PBE+U run on Sr5NiV4O14 [P1] finished: magnetization M = 0.25 μ_B/atom
PBE run on CdCs2S2O6 [R-3m], 3 GPa finished: average volume per atom = 17.5 Å3/atom
r2SCAN run on carborundum [I212121] finished: B0 = 190 GPa [observed: SiC (β (cubic), F-43m): bulk modulus = 224 GPa]
LDA run on Nb2VN3 [P-6m2] finished: computed band gap = 0.00 eV
PBE run on Ni4Si3Ge [Pm], under uniaxial strain of +3% in the [100] direction, other dimensions fixed (remark: doubtful: the k-mesh, or the interpolation on it, may be too coarse) finished: density of electronic states g(E) within roughly 0.2 eV on either side of the Fermi level = 0.282 states/eV per atom
LDA run on NiCoRu2Si8 [Cm], uniaxial strain ε = -3% along [001] finished: density of electronic states g(E) within roughly 0.4 eV on either side of the Fermi level = 0.308 states/eV per atom
r2SCAN run on NaCl-type mercury(II) telluride finished: density of electronic states g(E) within roughly 0.2 eV on either side of the Fermi level = 0.583 states/eV per atom, ⟨vF⟩ = 7.728 10⁵ m/s, Hill-averaged shear modulus GH = 17.71 GPa, E_VRH = 47.86 GPa, second-order elastic constant C11 = 80.69 GPa, second-order elastic constant C12 = 40.00 GPa [observed: HgTe (F-43m): shear modulus = 14.6 GPa (290 K, Hill average from single-crystal stiffnesses), Young's modulus = 39.4 GPa (290 K, Hill average from single-crystal stiffnesses)]
PBE run on omeiite (OsAs2) finished: ΘD (elastic) = 421.5 K
PBE+D3(BJ) run on In4Te2SeS [P3m1], biaxially strained by -0.75% in the (0001) plane finished: unit-cell edge length a = 4.101 Å, c = 16.92 Å, density = 5.562 g/cc, average nearest-neighbour interatomic distance = 2.712 Å, minimum distance from Se to its nearest neighbors = 2.671 Å, maximum distance from Se to its first-shell neighbors = 2.671 Å
LDA run on Ti5RuAlC3 [R3m], +3% uniaxial strain along [0001] finished: average volume per atom = 12.3 Å3/atom
PBE run on AlGaIn2Sb4 [Cm] finished: average volume per atom = 33.2 Å3/atom
Stillinger-Weber (force field) run on Zn2SeTe [P3m1], +0.75% biaxial strain in the (11-20) plane finished: average volume per atom = 25.9 Å3/atom
HSE06@PBE run on Nb2TaRb3O9 [Cm] finished: computed band gap = 4.14 eV
SevenNet-l3i5 (machine-learned potential) run on VSeTe, sheet, +3% uniaxial strain in its plane, at right angles to a shortest lattice vector finished: strain energy Es = 4.681 meV atom⁻¹, σ2D (uniaxial, tensile positive) = 1.453 N/m
PBE run on NbNaS2 [P63/mmc] (remark: without LO-TO splitting) finished: ω_max(Γ) = 406 cm-1
PBEsol run on In2Sc3N5 [I4/mmm], biaxially strained by +2% in the (001) plane finished: unit-cell edge length a = 3.267 Å, c = 22.53 Å, density = 6.002 g/cc, average nearest-neighbour interatomic distance = 2.228 Å, minimum distance from N to its nearest neighbors = 2.167 Å, maximum distance from N to its first-shell neighbors = 2.311 Å
PBEsol run on AgBa2Sb [Fm-3m], biaxially strained by +3% in the (001) plane finished: min. optical phonon freq. at Γ (imag. as negative) = 47.50 cm-1
PBE run on W2Se3Te, isolated sheet (remark: doubtful) finished: electron affinity = 3.35 eV
CHGNet 0.3.0 (machine-learned potential) run on ZB indium monoarsenide, [001]–[110] shear strain: +5.4% finished: strain energy Es = 1.897 meV atom⁻¹, τ = 0.309 GPa
PBE run on Fe4SbP [P4mm], on the lattice of Fe4AsP finished: density of electronic states g(E) within roughly 0.4 eV on either side of the Fermi level = 0.957 states/eV per atom, maximum atom-resolved spin moment = 2.119 μB
LDA run on Co2Au3In3 [P3m1], -3% uniaxial strain along [0001] finished: average volume per atom = 18.9 Å3/atom
PBE run on TiTa4VC4 [C2/m] finished: density of electronic states g(E) within roughly 0.2 eV on either side of the Fermi level = 0.256 states/eV per atom
PBEsol run on Sb2MnFeO6 [R3] finished: E_form = -1.39 eV/atom
PET-OMat-S (machine-learned potential) run on tantalum monophosphide [P-6m2] (remark: without LO-TO splitting) finished: ω_max(Γ) = 364 cm-1 [observed: TaP (I41md): highest zone-centre phonon = 411 cm⁻¹ (single crystal, Raman at room temperature)]